DFT results

Crystal  Symmetry  Case  measured  Theory  Remark  Result
As2CdMgRb2  P-4m2, no. 115  -  -  r2SCAN  -  volume 29 Å³ per atom
AsBrTe  P63mc, no. 186  at the lattice parameters of AsSeBr  -  PBEsol+D3(BJ)  doubtful: the gap is so narrow that the bands may be crossed or inverted  computed band gap 0.1 eV
cobalt distannide (CoSn2)  I4/mcm, no. 140  under uniaxial strain of -3% in the [110] direction  -  HSE06  -  lowest optical phonon at the zone centre (negative if imaginary) 99.63 cm⁻¹
MnRu2Ti  P4/mmm, no. 123  -  -  PBEsol  -  lowest optical phonon at the zone centre (negative if imaginary) 143.4 cm⁻¹
beryllium selenide (BeSe)  P4/nmm, no. 129  -  BeSe (sphalerite, F-43m): density = 4.315 g/cm³  HSE06+D3  -  lattice constant a 3.602 Å; lattice constant c 5.757 Å; density 3.913 g/cm³; mean distance to the nearest neighbour 2.243 Å; mean distance from Se to its 4 nearest neighbours 2.243 Å
alpha-PbO2-type GeO2  Pbcn  +3% shear strain between [010] and [100]  unstrained GeO2 (P42/mnm): electronic permittivity = 4.4 (along c); unstrained GeO2 (amorphous): refractive index = 1.6 (glass)  PBEsol  -  lowest optical phonon at the zone centre (negative if imaginary) 187.3 cm⁻¹; mean electronic relative permittivity 4.594; long-wavelength refractive index (mean over directions) 2.143
ScRhPtSn  I-4m2  -  -  PBEsol  -  elastic Debye temperature 305.1 K
CdO6Sr2Zn3  C2, no. 5  at the lattice parameters of Ba2Zn3CdO6  -  GW (G₀W₀@PBEsol)  -  computed smallest direct gap 1.854 eV
Cu2MoTa4W  Amm2, no. 38  -  -  PBEsol  -  volume 16 Å³ per atom
GeInNaO4  I-4, no. 82  -  -  PBEsol  -  static permittivity 6
MnFeAl2  P4/mmm  +1% biaxial strain in the (100) plane  -  MACE-MPA-0 (machine-learned potential)  without LO-TO splitting  top optical phonon 310 cm⁻¹
CuY2Zn  P4/mmm, no. 123  -  -  HSE06  -  computed band gap 0.0 eV
gamma′-gallium(II) selenide  R-3m, no. 166  at p = 1 GPa  GaSe (mixed γ-ε) at ambient pressure: smallest direct gap = 2.13 eV (single crystal, 1.5 K, at zone centre, mixed γ-ε stacking, exciton series fit)  HSE06+D3  -  computed smallest direct gap 1.715 eV
chalcopyrite CuBSe2  I-42d  -3% uniaxial strain along [110]  -  r2SCAN  -  lattice constant a 5.207 Å; lattice constant c 9.829 Å; density 5.793 g/cm³; mean distance to the nearest neighbour 2.144 Å; shortest distance from Cu to its first shell of neighbours 2.347 Å; longest distance from Cu to its first shell of neighbours 2.370 Å
θ-Ni2Si  P63/mmc  -  Ni2Si (anti-PbCl2 type, low-temperature form, Pnma): formation enthalpy = -132 kJ/mol (298 K)  PET-OMat-S (machine-learned potential)  -  energy of formation -0.5 eV per atom
bismuth sulfide bromide (BiSBr)  P21/m, no. 11  -  BiSBr (Pnma): volume = 26.00 Å³/atom (diffraction)  vdW-DF-C09  -  volume 29 Å³ per atom